When AuSO4 (Pbca) is measured, the volume is 14.71 Å³/atom (diffraction).
Q: What does r2SCAN+D4 give for AuSO4 [I-4]?
A: The volume per atom is 13.0 A^3/atom.

Task: estimate the PET-MAD-S 1.6 (machine-learned potential) result for Ta2Ru [P4/mmm].
Answer: volume per atom 16.5 A^3/atom